Hf3PtS8 (R-3m) / GGA-PBE / Debye temperature from elastic constants 238.8 K
orthorhombic MoTaGeSi3 (Amm2) / GGA-PBEsol / E_form -0.45 eV per atom
tetragonal ordered Hf0.5Zr0.5N (P4/mmm), +2.4% (001) biaxial strain, out-of-plane dimension fixed / optB88-vdW / electronic DOS in a window of about ±0.2 eV centered on the Fermi energy 0.329 states/eV per atom / Fermi-surface average of vF 9.616 10⁵ m/s
tetragonal aluminium antimonide (AlSb) (P4/mmm) / LDA (remark: doubtful: it includes the strain energy of another functional's geometry) / E_form 0.18 eV per atom; vs measured: AlSb (cubic, F-43m): formation enthalpy = -0.26 eV/atom (298 K)
tetragonal ordered Hf0.25Zr0.75O2 (P-42m) / r²SCAN (remark: doubtful: it includes the strain energy of another functional's geometry) / E_form -3.80 eV per atom
SiGe (P3m1), +0.8% biaxial strain in the (0001) plane / GW (G0W0 from PBE) (remark: doubtful: the step to a band edge, which was taken from another method's bands, may not hold here) / calculated band gap 0.81 eV; vs measured: Si0.5Ge0.5 (alloy, amorphous): optical gap = 1.43 eV (film, hydrogenated a-Si,Ge:H, about 50 at.% Ge, magnetron sputtered, Tauc plot)
tetragonal CoBiO2S (P4mm) / MACE-MPA-0 (machine-learned potential) / shear modulus (VRH average) 26.09 GPa / Hill-averaged Young's modulus 68.98 GPa / elastic modulus C11 114.5 GPa / elastic modulus C12 63.76 GPa / elastic modulus C13 34.64 GPa / elastic modulus C33 95.89 GPa
orthorhombic SnVO4 (Cmmm), at 3 gigapascals / GGA-PBE / magnetization M 0.17 μ_B/atom
rhombohedral CoPtOSe (R3m), +1.6% (0001) biaxial strain, out-of-plane dimension fixed / GGA-PBEsol / Fermi-surface average of vF 3.241 10⁵ m/s / elastic strain energy 5.266 meV atom⁻¹ / half-trace of the in-plane stress tensor (compression negative) 4.420 GPa
FeB-type hafnium monosilicide / GGA-PBEsol / cell parameter a 6.840 Å / b 3.766 Å / lattice constant c 5.210 Å / D_calc 10.22 g/cm3 / average distance from each atom to its closest neighbor 2.573 Å / minimum first-shell distance around Si 2.456 Å; vs measured: a = 6.889, b = 3.772, c = 5.223 Å (diffraction, on the paper's own axes), density = 10.28 g/cm³ (X-ray)
trigonal ordered In0.5Ga0.5P (P3m1) / GFN1-xTB (tight binding) / atomic volume 24.1 Å³/atom
trigonal MoW3S4Te4 (P3m1) / PBE0 (remark: doubtful: the step to a band edge, which was taken from another method's bands, may not hold here) / calculated band gap 0.92 eV